First-principles data

At the DFT (PBE) level, Al₆GaInN₈ [No. 6] shows a calculated largest spacing between adjacent energy levels near the Fermi level of 2.570 eV and a calculated energy gap between occupied and unoccupied states of 2.570 eV.
At the DFT (PBE) level, B₃As₂Sb [No. 8] shows a calculated largest spacing between adjacent energy levels near the Fermi level of 0.928 eV and a calculated energy gap between occupied and unoccupied states of 0.928 eV.
At the DFT (PBEsol) level, Hg substituting for Li in LiZnN [F-43m] (1 in 16) shows a calculated largest spacing between adjacent energy levels near the Fermi level of 0.719 eV and a calculated energy gap between occupied and unoccupied states of 0.000 eV. In experiments on undoped LiZnN (F-43m), the band gap is 1.91 eV (at an unstated temperature).
At the DFT-LDA level, Li2NbBiO6 [R3] shows a calculated largest spacing between adjacent energy levels near the Fermi level of 2.037 eV and a calculated energy gap between occupied and unoccupied states of 1.581 eV.
At the PBE0@PBE level, ZnAl2Se4 [I-4] shows a calculated largest spacing between adjacent energy levels near the Fermi level of 3.857 eV and a calculated energy gap between occupied and unoccupied states of 3.857 eV. Experimentally, it has a band gap of 3.52 eV (13 K, optical energy gap).
At the HSE06@PBE level, a neutral O vacancy (VO) (next to 3 Mg and 1 Zn) in ZnMgO₂ [No. 160] (supercell of 28 atoms) shows a calculated largest spacing between adjacent energy levels near the Fermi level of 2.836 eV and a calculated energy gap between occupied and unoccupied states of 2.836 eV. In experiments on Mg0.5Zn0.5O (alloy), the band gap is 4.5 eV (film, metastable solid solution).
At the r2SCAN+D4 level, Br substituting for Se (site 1 of 4) in In3GaSe4 [P3m1] (1 in 16) shows a calculated largest spacing between adjacent energy levels near the Fermi level of 0.663 eV and a calculated energy gap between occupied and unoccupied states of 0.000 eV.
According to HSE06 hybrid DFT, a neutral O interstitial in CaFeP2O7 [P-1] (44-atom cell) has a calculated largest spacing between adjacent energy levels near the Fermi level of 1.391 eV, a calculated energy gap between occupied and unoccupied states of 1.391 eV, a net μ_spin per cell of 18 μ_B and a maximum local spin moment of 4.073 μ_B.
At the B3LYP level, Sn₃GeSi₂N₈ [No. 5] shows a calculated largest spacing between adjacent energy levels near the Fermi level of 2.580 eV and a calculated energy gap between occupied and unoccupied states of 2.580 eV.
According to PBE+D3(BJ), a neutral Se-on-S antisite (site 2 of 3) in Mo2S3Se [P-3m1] (36-atom cell) has a calculated largest spacing between adjacent energy levels near the Fermi level of 0.448 eV and a calculated energy gap between occupied and unoccupied states of 0.448 eV. In the lab, Mo2S3Se (alloy, P63/mmc) shows an optical gap of 1.79 eV (1 layer, photoluminescence).
According to r2SCAN meta-GGA, neutral antisite In on the Sc sublattice (InSc) (site 1 of 4) in InSc₄YN₆ [No. 5] (supercell of 36 atoms) has a calculated largest spacing between adjacent energy levels near the Fermi level of 1.351 eV and a calculated energy gap between occupied and unoccupied states of 1.351 eV.
According to HSE06 hybrid DFT, BaTiSi3O9 [P-6c2] has a calculated largest spacing between adjacent energy levels near the Fermi level of 4.872 eV and a calculated energy gap between occupied and unoccupied states of 4.872 eV.
At the DFT-LDA level, a substitutional Si impurity at the P site (SiP) in Ga₄As₃P [No. 215] (substitution level 1/4) shows a calculated largest spacing between adjacent energy levels near the Fermi level of 0.724 eV and a calculated energy gap between occupied and unoccupied states of 0.000 eV. Experimentally, Ga4As3P (alloy, F-43m) has a band gap of 1.72 eV (film, photoluminescence).
According to HSE06@PBE, neutral antisite P on the As sublattice (PAs) in Al₂PAs [No. 8] (36-atom supercell under -3.6% (11-20) biaxial strain ({110} of the parent cubic lattice)) has a calculated largest spacing between adjacent energy levels near the Fermi level of 1.481 eV and a calculated energy gap between occupied and unoccupied states of 1.481 eV.
At the HSEsol level, a substitutional P impurity at the S site (PS) (site 2 of 2) in 4H-tin(IV) sulfide (substitution level 1/16) (remark: doubtful) shows a calculated largest spacing between adjacent energy levels near the Fermi level of 0.422 eV and a net μ_spin per cell of 1 μ_B. Experimentally, undoped SnS2 (4-layer polytype, P63mc) has a band gap of 2.22 eV (optical absorption).
According to HSE06 hybrid DFT, a neutral S interstitial (Sᵢ) in TiZrS₄ [No. 164] (24-atom simulation cell, +1% equibiaxial strain parallel to (0001)) has a calculated largest spacing between adjacent energy levels near the Fermi level of 1.209 eV and a calculated energy gap between occupied and unoccupied states of 1.209 eV.
According to DFT (PBEsol), a substitutional Sr impurity at the Cs site (SrCs) (7-fold site) in SnCs₂Se₃ [No. 12] (25% Sr doping) has a calculated largest spacing between adjacent energy levels near the Fermi level of 0.761 eV and a calculated energy gap between occupied and unoccupied states of 0.000 eV.
According to r2SCAN meta-GGA, a substitutional Cd impurity at the In site (CdIn) (site 1 of 2) in Ga₂InN₃ [No. 156] (substitution level 1/6) has a calculated largest spacing between adjacent energy levels near the Fermi level of 0.536 eV and a calculated energy gap between occupied and unoccupied states of 0.000 eV.
According to r2SCAN meta-GGA, a substitutional Bi impurity at the Si site (BiSi) (site 2 of 2) in SiGe [No. 24] (substitution level 1/16) has a calculated largest spacing between adjacent energy levels near the Fermi level of 0.416 eV and a calculated energy gap between occupied and unoccupied states of 0.000 eV. Measurements on Si0.5Ge0.5 (alloy, amorphous) find an optical gap of 1.45 eV (film, hydrogenated a-Si,Ge:H, about 50 at.% Ge, glow discharge, Tauc plot).
According to PBE0@PBE, AlBN₂ [No. 156] (-1% biaxial strain in the (0001) plane) has a calculated largest spacing between adjacent energy levels near the Fermi level of 6.040 eV and a calculated energy gap between occupied and unoccupied states of 6.040 eV.
According to PBE+D3(BJ), Al₂GaAs₃ [No. 44] has a calculated largest spacing between adjacent energy levels near the Fermi level of 1.395 eV and a calculated energy gap between occupied and unoccupied states of 1.395 eV.
At the DFT (PBE) level, a substitutional Zn impurity at the Sc site (ZnSc) (site 2 of 2) in Sc₂CdS₄ [No. 82] (substitution level 1/10) shows a calculated largest spacing between adjacent energy levels near the Fermi level of 2.358 eV and a calculated energy gap between occupied and unoccupied states of 0.000 eV. In the lab, undoped Sc2CdS4 (spinel, Fd-3m) shows a band gap of 2.3 eV.
At the DFT (PBE) level, ScAl3O6 [R3] shows a calculated largest spacing between adjacent energy levels near the Fermi level of 5.141 eV and a calculated energy gap between occupied and unoccupied states of 5.141 eV.
According to rev-vdW-DF2, a substitutional As impurity at the Se site (AsSe) in W₄S₇Se [No. 156] (substitution level 1/4) has a calculated largest spacing between adjacent energy levels near the Fermi level of 0.652 eV and a calculated energy gap between occupied and unoccupied states of 0.000 eV.